* boehmite (HAlO2) (Cmc21): revPBE (remark: doubtful: it includes the strain energy of another functional's geometry) formation energy from the elements -2.14 eV per atom; vs experiment: formation enthalpy -994.2 kJ/mol (powder, 298 K, high-temperature oxide-melt drop solution calorimetry)
* wurtzite HgTe, lattice parameters set to CdTe values: LDA computed bandgap energy 0.00 eV; vs experiment: unstrained HgTe (phase not stated): band gap 0.0 eV (zero-gap material)
* sinoite (Si2N2O), (100)-plane biaxial strain: +3%: r²SCAN electron band mass 0.43 m_e
* C5Si7 (P3m1), at 3 GPa: GFN1-xTB (tight binding) volume 12.6 Å³ per atom